HSE06@PBE run on Ta3NbO10 (Pm), at 20 GPa finished: computed min. direct gap = 4.615 eV
HSEsol run on W2MoTe6, freestanding sheet finished: computed min. direct gap = 1.658 eV
rVV10 run on SnO (Pmn21), -3% biaxial strain in the (010) plane, other dimensions held finished: computed min. direct gap = 1.786 eV; vs measured: unstrained SnO (P4/nmm): smallest direct gap 2.5 eV
HSE06@PBE run on antifluorite Be2C, under biaxial strain of +1.6% in the (110) plane finished: computed min. direct gap = 4.720 eV
HSE06@PBE run on ordered Ga0.5Al0.5N (P3m1, no. 156), [1-100] axis strained by -1.5%, remaining dimensions unchanged finished: computed min. direct gap = 4.263 eV
LAK run on Al2O3 (C2/m, no. 12), in the Ga2O3 lattice finished: computed min. direct gap = 4.540 eV; vs measured: unstrained Al2O3 (sapphire, R-3c): band gap 9.0 eV
HSE06 run on HfSiO4 (P-4m2, no. 115) finished: computed min. direct gap = 4.004 eV
WC run on InGa5N6 (Cm, no. 8), +3% [001] uniaxial strain finished: computed min. direct gap = 0.980 eV
HSEsol run on HfZr2O6 (P-3m1, no. 164) finished: computed min. direct gap = 5.194 eV
RPBE run on Mg2GeSiO6 (R3, no. 146) finished: computed min. direct gap = 4.664 eV
PBE0@PBE run on ordered InSe0.5S0.5 (P3m1, no. 156), under 3 GPa pressure finished: computed min. direct gap = 1.983 eV
HSE06@PBE run on InGaAlN3 (Cm, no. 8) finished: computed min. direct gap = 2.347 eV
GW (G0W0@PBE) run on ordered Sn0.5Si0.5O2 (Cmmm, no. 65) finished: computed min. direct gap = 4.166 eV
vdW-DF-cx run on ordered ZnS0.8Te0.2 (I-4m2, no. 119) finished: computed min. direct gap = 1.439 eV
HSE06@PBE run on δ-GaSe (P6_3mc, no. 186), +2.4% equibiaxial strain in (0001), other strain components zero finished: computed min. direct gap = 1.047 eV; vs measured: GaSe (P63mc): band gap 3.5 eV (film, 1 layer, 77 K, scanning tunnelling spectroscopy)
HSE06@PBE run on Mg2HgSeTe2 (I-4m2), +3.6% biaxial strain in the (001) plane finished: computed min. direct gap = 1.501 eV